PBEsol+D3(BJ) run on tetragonal Rb₂HgGeSe₄ (I4̄2m, No. 121), ε_biax = -1% in the (100) plane finished: volume = 26.6 Å³/atom
SCAN run on PdNiGeSi (Pmn21) (remark: doubtful) finished: density of states within about 0.2 eV of the Fermi level = 0.254 states/eV per atom
GFN1-xTB (tight binding) run on GaIn4As3P2 (R3m), at 2 GPa (remark: without LO-TO splitting) finished: top optical phonon = 361 cm-1
PET-MAD-S 1.6+D3(BJ) (machine-learned potential) run on trigonal titanium tin platinum sulfide (TiSnPtS₆) (P3m1, No. 156), +5.4% [11̄00]/[112̄0] shear strain finished: energy relative to the unstrained cell = 9.510 meV/atom, shear stress = 2.841 GPa
EAM (force field) run on tetragonal intermetallic Ta₅Pd₂ (I4/mmm, No. 139) finished: elastic constant C44 = 82.21 GPa, Poisson's ratio (Hill average) = 0.357, longitudinal speed of sound in a polycrystal = 4.093 km/s, transverse speed of sound in a polycrystal = 1.932 km/s, elastic Debye temperature = 249.2 K
DFT-r2SCAN run on rhombohedral intermetallic RuNi (R3̄m, No. 166) finished: volume = 12.2 Å³/atom
DFT-PBEsol run on tetragonal intermetallic HfTiZrPd (P4mm, No. 99) (remark: doubtful) finished: Drude plasma energy (along c) = 3.469 eV, resistivity times mean free path, ρλ (along c) = 14.24 10⁻¹⁶ Ω m²
SevenNet-0 (machine-learned potential) run on orthorhombic intermetallic Nb₂VAu (Ama2, No. 40) finished: lowest optical phonon at the zone centre (negative if imaginary) = 76.56 cm⁻¹
sX-LDA run on hexagonal gold(I) cyanide (P6mm, No. 183) finished: lowest optical phonon at the zone centre (negative if imaginary) = 221.9 cm⁻¹
DFT-PBEsol run on tetragonal intermetallic AgCuZn₂ (P4/mmm, No. 123) (remark: without LO-TO splitting) finished: top optical phonon = 193 cm-1
DFT-HSE06 run on orthorhombic intermetallic MoPt (Pmma, No. 51) finished: energy of formation = -0.38 eV/atom
DFT-PBEsol run on tetragonal ordered Sc₄ZrMg₀.₅Zn₀.₅ (I4/mmm, No. 139) finished: energy of formation = -0.03 eV/atom
DFT-PBEsol run on tetragonal ordered CaSe₀.₇₅Te₀.₂₅ (I4/mmm, No. 139) finished: hole mass (harmonic mean over directions) = 0.356 m_e, shear modulus (Hill average) = 31.68 GPa, Young's modulus (Hill average) = 77.99 GPa, elastic constant C11 = 109.6 GPa, elastic constant C12 = 16.97 GPa
DFT-HSE06 run on hexagonal intermetallic CaCuAl (P6̄2m, No. 189) finished: density of states within about 0.2 eV of the Fermi level = 0.409 states/eV per atom
DFT-r2SCAN run on orthorhombic intermetallic NbMo₅ (Cmmm, No. 65), at the lattice parameters of VMo₅ finished: mean distance to the nearest neighbour = 2.695 Å, mean distance from the Nb site to its 8 nearest neighbours = 2.712 Å
DFT (LDA) run on double perovskite Ba₂ScNbO₆ (remark: doubtful: it includes the strain energy of another functional's geometry) finished: energy of formation = -3.65 eV/atom
RPA@r²SCAN run on monoclinic B₄As₃P (Cm, No. 8) finished: energy of formation = -0.22 eV/atom
DFT-HSE06 run on tetragonal copper scandium chloride (CuScCl₄) (I4̄, No. 82) finished: energy of formation = -1.66 eV/atom
DFT (LDA) run on Mn4Zn3GaGe4 (Amm2) finished: net moment = 0.74 μB/atom
DFT-HSE06 run on tetragonal Au₂Ni₄In₂BC (I4/mmm, No. 139) finished: volume = 13.3 Å³/atom
DFT-r2SCAN run on tetragonal ordered In₀.₅Al₀.₂₅Ga₀.₂₅Se (I4̄2m, No. 121) finished: lowest optical phonon at the zone centre (negative if imaginary) = 33.46 cm⁻¹
MACE-MPA-0 (machine-learned potential) run on Ta3NbMn2 (Fmm2) finished: transverse speed of sound in a polycrystal = 2.077 km/s, elastic Debye temperature = 276.9 K
DFT-r2SCAN run on monoclinic nickel platinum silver oxide (NiPtAg₂O₄) (P2/m, No. 10), uniaxially strained by +3% along [010], zero transverse strain finished: lowest optical phonon at the zone centre (negative if imaginary) = 14.23 cm⁻¹
DFT-PBEsol run on CsInCl3 (R-3) finished: energy of formation = -1.52 eV/atom
DFT-PBEsol run on 1T-palladium ditelluride, -2.25% uniaxial deformation along [0001] finished: density of states within about 0.2 eV of the Fermi level = 0.488 states/eV per atom, mean Fermi velocity = 6.694 10⁵ m/s, energy relative to the unstrained cell = 2.177 meV/atom, uniaxial stress, positive in tension = -1.258 GPa
vdW-DF3-opt2 run on orthorhombic Cs₂PtCl₂Br₂ (Pmm2, No. 25), ε_biax = -3% in the (001) plane finished: calculated smallest direct gap = 1.619 eV
HSE03+SOC run on tetragonal ordered CsK₀.₅Rb₀.₅Se (P4̄m2, No. 115) (remark: doubtful) finished: hole mass (harmonic mean over directions) = 2.752 m_e
rigid-ion Morse (force field) run on trigonal barium zincate (P3₁21, No. 152) finished: volume = 17.1 Å³/atom; vs measured: volume 17.00 Å³/atom (diffraction)
DFT-PBEsol run on tetragonal intermetallic Pd₂PtAg (P4/mmm, No. 123) finished: lowest optical phonon at the zone centre (negative if imaginary) = 86.94 cm⁻¹
DFT-HSE06 run on monoclinic Rb₂NaRhI₄Br₂ (C2/m, No. 12), P = 2 GPa finished: calculated smallest direct gap = 2.230 eV
DFT (LDA) run on cubic intermetallic TaFe₂Al (Fm3̄m, No. 225), at the lattice parameters of VFe₂Al finished: net moment = 0.00 μB/atom
r²SCAN+D3(BJ) run on tetragonal LuSbO₄ (I4₁/a, No. 88) finished: mean electron mass = 0.37 m_e